Computed values

Calculations on Sn2Te5 (010) (C2/m) (film thickness 4.3 Å) with PET-MAD-S 1.6 (machine-learned potential) yield a surface energy γ of 0.26 J m⁻².
Calculations on delta-AuSn (P63/mmc) with HISS yield a N(E) within ~0.4 eV of EF of 0.274 states/eV per atom.
Calculations on V3FeN (Cmcm) with PBEsol yield a N(E) within ~0.4 eV of EF of 0.948 states/eV per atom, a Hill-averaged shear modulus GH of 92.11 GPa, a polycrystalline Young's modulus (Hill) of 247.5 GPa, a Poisson's ratio from the Hill-averaged bulk and shear moduli of 0.344, a polycrystalline P-wave velocity of 7.496 km/s and a S-wave velocity of the polycrystalline material of 3.658 km/s.
Calculations on ZrPt2Se6 (P-3m1) with LDA yield a N(E) within ~0.4 eV of EF of 0.183 states/eV per atom.
With r²SCAN, we obtain for neutral V_Ca in CaZnO2 (Pnma) (pure-element reservoirs, 32-atom supercell) a ΔEf of 8.63 eV.
Calculations on TaIrRhZn (I-4m2) with r²SCAN yield a N(E) within ~0.4 eV of EF of 0.282 states/eV per atom.
With r²SCAN, we obtain for neutral V_Co in CoAl2 (P4/mmm) (24-atom supercell) an average outward movement of the atoms coordinating the defect site of -0.003 Å and a greatest distance moved by any host atom of 0.042 Å.
Calculations on Mg3Y4Ru2 (P2/m) with r2SCAN+SOC yield a N(E) within ~0.4 eV of EF of 0.745 states/eV per atom.
Calculations on RbWBr6 (R-3m) with BEEF-vdW (remark: doubtful: a missing or small moment may come from starting with too little spin, or none) yield a N(E) within ~0.4 eV of EF of 0.926 states/eV per atom.
With OFR2, we obtain for Ca6Zn5Sn (Immm) a N(E) within ~0.4 eV of EF of 0.557 states/eV per atom.
Calculations on SrCuInSe3 (Cmcm) with r²SCAN yield a CBM effective mass of 0.13 m0.
Calculations on the (110) surface of Ge3Se4 (C2/m) (14.3 Å film) with HSE06 (remark: doubtful: it includes the strain energy of another functional's geometry) yield a surface energy γ of -0.02 J m⁻².
Calculations on a neutral Po vacancy (site 1 of 3) in Rb2Po3 (Cc) (30-atom cell) with PBEsol yield a calculated energy gap between occupied and unoccupied states of 0.000 eV.
Calculations on BaSrPt2Ga2 (11-20) (P-3m1) (film thickness 8.7 Å) with PET-OMAD-S (machine-learned potential) yield a surface energy γ of 0.79 J m⁻².
With PBEsol, we obtain for the (100) surface of Y2InSn2 (P4/mbm) (7.7 Å film) (remark: doubtful) a work function φ of 3.52 eV.
Calculations on NbB (I41/amd) with PET-OMat-S (machine-learned potential) yield a V/N of 11.6 Å3/atom. As measured, NbB (Cmcm) has a volume of 11.39 Å³/atom (diffraction).
With HSE06, we obtain for Hf_Ta (site 5 of 5) in ordered Ta0.625Nb0.375W (Cmm2) (20% Hf-doped) a N(E) within ~0.4 eV of EF of 0.701 states/eV per atom.
Calculations on Cu2GaAlTe4 (I-4) with BEEF-vdW yield a calculated largest energy gap near the Fermi level of 0.748 eV and a calculated energy gap between occupied and unoccupied states of 0.748 eV. Measurements on Cu2GaAlTe4 (alloy, I-42d) find a band gap of 1.42 eV (nanostructure).
With MACE-MPA-0 (machine-learned potential), we obtain for Mg_Sc in Sc4Os7Ge6 (Im-3m) (1 of 8 replaced) a ΔE_sub of 1.76 eV.
Calculations on BaPd2GaSb (100) (P4/nmm) (film thickness 4.6 Å) with r²SCAN yield a N(E) within ~0.2 eV of EF of 0.531 states/eV per atom.
With r²SCAN, we obtain for neutral V_Se in ordered PtS0.5Se0.5 (P-4m2) (32-atom supercell) an average outward movement of the atoms coordinating the defect site of -0.100 Å and a greatest distance moved by any host atom of 0.125 Å.
Calculations on CaCo2BP (I4mm) with PBEsol (remark: without LO-TO splitting) yield a top zone-centre optical mode of 535 1/cm.
With HSE12s, we obtain for Hf2TaC2N (11-20) (P3m1) (film thickness 9.6 Å) (remark: doubtful: it includes the strain energy of another functional's geometry) a surface energy γ of 3.43 J m⁻².
With r2SCAN+D3(BJ), we obtain for Al_W in 2H-WS2 (P63/mmc) (25% Al-doped) a calculated energy gap between occupied and unoccupied states of 0.000 eV.